Computed values

The (100) surface plane of inverse perovskite Ti3InN was studied in DFT-r2SCAN, where its r2SCAN molecular adsorption energy of H2 equals -0.37 eV.
The (10-12) surface plane of hexagonal CaLaIn in P63/mmc, no. 194 was studied in DFT-r2SCAN, where its E_vac − EF equals 3.19 eV.
The (001) surface of Zr2SiAsPo2 in P-4m2 (sites: 1) was studied in RPA, on RPBE's structures, where its H adsorption energy (RPA) equals 0.61 eV.
orthorhombic Ag2GeS3 in Cmc21, no. 36 was studied in DFT-HSE06, where its computed minimum vertical gap between the valence and conduction bands equals 1.83 eV. In experiments on it, the smallest direct gap is 2.13 eV (powder, UV-vis diffuse reflectance).
Within DFT-HSE06, triclinic AuSc3O6 in P-1, no. 2 is found to have an enthalpy of formation of -2.76 eV per atom.
Within DFT-HSE06, tetragonal La2MgO2Se2 in P-4m2, no. 115 is found to have an enthalpy of formation of -2.74 eV per atom.
triclinic BiZn15V16O48 in P1, no. 1 was studied in r²SCAN+U, where its computed band-gap energy equals 0.43 eV.
Within DD-RSH-CAM with spin-orbit coupling, tetragonal BeCdSi2P4 in I-4, no. 82 is found to have a computed band-gap energy of 2.06 eV.